DFT results

[PBEsol] ThTi2H6 (space group No. 146): net magnetization = 0.00 μB per atom
[r2SCAN] NiHg (space group No. 221): net magnetization = 0.00 μB per atom
[r2SCAN] ZrNbAl (space group No. 62): net magnetization = 0.00 μB per atom
[r2SCAN] Mn2VF6 (space group No. 12): net magnetization = 0.22 μB per atom
[r2SCAN] KNi4Te2Se2 (space group No. 139): net magnetization = 0.00 μB per atom
[PBE] Cs5GdO4 (space group No. 86): net magnetization = 0.70 μB per atom
[PBE] YFe2 (space group No. 194): net magnetization = 1.10 μB per atom; vs experiment: YFe2 (Fd-3m): saturation moment per atom = 0.9333 μB
[r²SCAN+rVV10] RbDyS2 (space group No. 166) (remark: 4f moments left out): net magnetization = 0.00 μB per atom
[r²SCAN+rVV10] CoSeBr2 (space group Fdd2) (remark: the magnetic order is undecided): net magnetization = 0.25 μB per atom
[r2SCAN] MnFeN2 (space group No. 122): net magnetization = 0.25 μB per atom
[r2SCAN] Lu2Rh3Ge5 (space group No. 15): net magnetization = 0.00 μB per atom
[r2SCAN] Ru3Ga2Ge3 (space group No. 2): net magnetization = 0.00 μB per atom
[r²SCAN+rVV10] Na3LuBr6 (space group No. 14): net magnetization = 0.00 μB per atom
[r²SCAN+rVV10] Mn2NBr (space group R-3m): net magnetization = 0.00 μB per atom
[r2SCAN] ZrCuSiAs (space group P4/nmm): net magnetization = 0.00 μB per atom
[PBE] SmRuSi (space group No. 129) (remark: 4f moments left out): net magnetization = 0.00 μB per atom; vs experiment: saturation moment per atom = 0.05 μB (magnetization)
[HSEsol] CsRbAgIBr2 (space group No. 62): net magnetization = 0.00 μB per atom
[r2SCAN] BaNpO3 (space group Pnma): net magnetization = 0.00 μB per atom
[PBE] NbRu3Sn2 (space group No. 164): net magnetization = 0.09 μB per atom
[r²SCAN+U] Mn2Sc2O7 (space group No. 227): net magnetization = 0.55 μB per atom
[r2SCAN] LiMgBO3 (lithium magnesium borate) (space group No. 2): net magnetization = 0.00 μB per atom
[r2SCAN] MgNi2Ga2Bi (space group No. 164): net magnetization = 0.00 μB per atom
[r²SCAN+U] BeMnAlO4 (space group No. 4): net magnetization = 0.00 μB per atom
[r2SCAN] HfMoO5 (space group No. 14): net magnetization = 0.00 μB per atom